First-principles data

mBEEF predicts that GaMg4Pb5 (space group P4/mmm) (keeping the Mg4GaSn5 lattice) has a calculated bandgap of 0.00 eV.

AM05 predicts that Al4CoNb2 (space group Cm) (magnetic ordering: ferromagnetic) (remark: doubtful: it includes the strain energy of another functional's geometry) has a ΔE_f of -0.23 eV atom⁻¹.

DFT-PBEsol gives tetragonal RhTi (under uniaxial strain of -3% in the [001] direction) (remark: doubtful) a ΔE vs. the undeformed cell of 4.214 meV atom⁻¹.

DFT-PBEsol predicts that Cd3In (space group Pm-3m) ((001) biaxial strain, ε = +1.6%) has an average volume per atom of 22.4 Å3/atom.

DFT-r2SCAN gives MnPb3Ru4 (space group I4/mmm) ((001) biaxial strain, ε = -0.8%) a unit cell dimension a of 4.551 Å, a unit-cell parameter c of 12.99 Å, a crystal density of 13.34 g/cc, a mean NN distance of 2.772 Å, a min. Mn–1NN distance of 2.775 Å and a longest Mn–neighbour distance in the first coordination sphere of 2.775 Å.

vdW-DF-cx predicts that MgSe6SiY2 (space group R-3) has a hole effective mass (harmonic mean over directions) of 0.240 m_0.

DFT-HSE06 predicts that CdNa6S4 (space group P6_3mc) (remark: doubtful: it includes the strain energy of another functional's geometry) has a ΔE_f of -1.09 eV atom⁻¹.

HSE06+D3(BJ) predicts that C20H14N2S6 (space group P2_1/c) (pressure: 1.5 GPa) has an average volume per atom of 10.6 Å3/atom. When C20H14N2S6 (P21/c) at ambient pressure is measured, the volume is 12.11 Å³/atom (271 K, diffraction).

DFT-r2SCAN gives AlFe3 (space group I4/mmm) ((001) biaxial strain, ε = -1%) a magnetic moment per atom of 1.75 μB per atom. Measurements on unstrained AlFe3 (Fm-3m) find a saturation moment per atom of 1.3 μB.

DFT-r2SCAN gives Ni7Ta (space group C2/m) (spin polarization neglected) a unit cell dimension a of 7.983 Å, a length of lattice vector b of 3.550 Å, a unit-cell parameter c of 7.081 Å, a crystal density of 10.92 g/cc and a mean NN distance of 2.466 Å.

PET-OMat-S (machine-learned potential) predicts that Pb6S7Se2TeZn4 (space group Pm) has a ΔE_f of -0.53 eV atom⁻¹.

rMS-RPBEl predicts that AlCaF6In (space group P312) (remark: doubtful) has a hole effective mass (harmonic mean over directions) of 1.774 m_0.